Computed values

crystal  space group  case  experiment  method  remark  volume [Å³ per atom]
GaHgInS4  P2, No. 3  SL with (m, n) = (2, 2)  -  PET-OMat-S (machine-learned potential)  -  25.4
NbO8TaY2  I-4, No. 82  SL with (m, n) = (1, 1)  -  r2SCAN meta-GGA  -  12.4
A15 vanadium-gallium  Pm-3n, No. 223  -  -  DFT (PBEsol)  -  13.2
Ge2NdPt2  I4/mmm, No. 139  -  -  mBEEF  -  19.0
Hf2Ir3  I4/mmm, No. 139  -  -  r2SCAN meta-GGA  doubtful  16.9
copper(II) oxide  P42/mmc, No. 131  -  CuO (C2/c): volume = 10.11 Å³/atom (diffraction)  DFT (PBEsol)  -  10.7
Au2Cd2ScY  P4mm, No. 99  SL with (m, n) = (4, 4)  -  r2SCAN meta-GGA  -  21.0
Ga2HgNi2Zn  P-4m2, No. 115  SL with (m, n) = (2, 2)  -  DFT (PBEsol)  -  15.8
CoIrMo2  I4/mmm, No. 139  -  -  r2SCAN+rVV10  -  13.7
B19 IrW  -  -  volume = 14.78 Å³/atom (diffraction)  PET-OMat-S (machine-learned potential)  -  15.2
Ca2CdPt2  Immm, No. 71  -  -  HSE06 hybrid DFT  -  22.6
Co2MoPt4W  Amm2, No. 38  SL with (m, n) = (1, 1)  -  DFT (PBEsol)  -  13.8
As4Ba2CrNi2W  C222, No. 21  SL with (m, n) = (2, 2)  -  SevenNet-0 (machine-learned potential)  -  21.5
Ru3As2  P-3m1  -  -  r2SCAN meta-GGA  -  15.3
AsAu2K  I-42d, No. 122  -  -  DFT (PBEsol)  -  31.4
Al2NbPd4Ti  P-3m1, No. 164  SL with (m, n) = (2, 2)  -  PET-OMAD-S (machine-learned potential)  -  15.7
BiSnTl  P3m1, No. 156  -  -  r2SCAN meta-GGA  -  30.2
AuBaCu2Pt2  Cccm, No. 66  -  -  DFT (PBEsol)  -  18.4
Cr6GeSn  P-6m2, No. 187  SL with (m, n) = (1, 1)  -  PET-OMat-S (machine-learned potential)  -  13.3
AlNbTaW  P4/mmm, No. 123  SL with (m, n) = (4, 4)  -  r2SCAN meta-GGA  -  16.9
CoGeTi  Pnma, No. 62  -  -  PET-OMat-S (machine-learned potential)  -  13.9
CdSSe2  C2/m, No. 12  -  -  DFT (PBEsol)  -  22.4
CNO2Ti4  P4/mmm, No. 123  SL with (m, n) = (1, 1)  -  SevenNet-0 (machine-learned potential)  -  9.7
MnNbVZr  P4/mmm, No. 123  SL with (m, n) = (1, 1)  -  DFT (PBEsol)  -  15.6
CdCo2CuFe2GaNi  Pmm2, No. 25  SL with (m, n) = (1, 1)  -  SevenNet-l3i5 (machine-learned potential)  -  12.7
Ag2AuS2  I4/mmm, No. 139  -  -  MS0  -  21.1
BPd2  I4/mcm, No. 140  -  BPd2 (Pnnm): volume = 12.47 Å³/atom (diffraction)  HSE06 hybrid DFT  -  11.7
cesium manganese tribromide  P63/mmc, No. 194  -  volume = 32.76 Å³/atom (diffraction)  r2SCAN meta-GGA  not the ground state  33.3
Ge4HfNi2Zr  P4mm, No. 99  -  -  r2SCAN meta-GGA  -  16.0
TaV4Zr  F-43m, No. 216  SL with (m, n) = (1, 1)  -  r2SCAN meta-GGA  -  15.6
FeMoTa2  P4/mmm, No. 123  -  -  MACE-MPA-0 (machine-learned potential)  -  15.7
Fe2GaTi  P4/mmm, No. 123  -  Fe2GaTi (Fm-3m): volume = 12.54 Å³/atom (diffraction)  r2SCAN meta-GGA  doubtful: it relaxed to a cell whose proportions differ from the given one's by over 8%  13.2